Crystal  Space group  Case  Theory  Remark  Result  measured
strontium copper oxide Sr₂CuO₃  Immm, No. 71  -  MACE-MPA-0 (machine-learned potential)  -  volume 14.9 Å^3/atom  volume 14.54 Å³/atom (diffraction)
Ti2Sn2SSe7  P1  neutral Se vacancy (site 4 of 5), 36-atom cell  HSE06+D3(BJ)  -  average DOS within approximately ±0.4 eV of the Fermi level 0.150 states/eV per atom  -
SnMoSe₃Te  P3m1, No. 156  I_Te, site fraction 1/4  HSEsol  -  average DOS within approximately ±0.4 eV of the Fermi level 0.232 states/eV per atom  -
Zr-Mo compound Zr₅Mo  P4/mmm, No. 123  (110) slab, d_slab = 7.0 Å  DFT (PBEsol)  -  surface energy γ 1.69 J m-2  -
CuHfNS  R3̄m, No. 166  -  HSE06 hybrid DFT  -  computed smallest valence-to-conduction band gap at the same k-point 2.834 eV  -
alpha-cristobalite GeO2  P41212  Co substituting for Ge, 1 in 8  SCAN+rVV10  doubtful: it includes the strain energy of another functional's geometry  substitution energy 3.42 eV  -
Mo-Ru compound MoRu₂  P6₃/mmc, No. 194  -  HSEsol  -  computed bandgap energy 0.00 eV  -
cesium lithium cadmium telluride CsLiCdTe₂  I4̄m2, No. 119  -  HSE06 hybrid DFT  -  C33 27.32 GPa; C44 8.73 GPa; isotropic Poisson ratio (VRH) 0.251; isotropic aggregate VP 2.587 km s⁻¹; polycrystalline transverse sound velocity 1.493 km s⁻¹; Debye temperature from elastic constants 151.5 K  -
Ag4CuIn  Cm  neutral Cu-on-Ag antisite (next to 8 Ag and 4 In), 36-atom cell, from the pure elements  WC  doubtful: it includes the strain energy of another functional's geometry  ΔEf 0.38 eV  -
Hf₃Ta₂S₂Se₈  Cm, No. 8  neutral V_Ta (next to 1 S and 5 Se), simulation box of 30 atoms  r²SCAN+D3(BJ)  -  average displacement of first-nearest-neighbor atoms away from the defect site -0.009 angstrom; maximum change in position of a host atom 0.280 angstrom  -
calcium zinc oxide CaZn₇O₈  P3m1, No. 156  S_O (site 1 of 4), x_S = 12.5%  DD-PBE0  -  computed largest gap near EF 2.799 eV; computed E_LUMO − E_HOMO 2.799 eV  -
La-Pd-Au-In compound LaPdAuIn  R3m, No. 160  -  PET-MAD-S 1.6 (machine-learned potential)  -  volume 23.0 Å^3/atom  -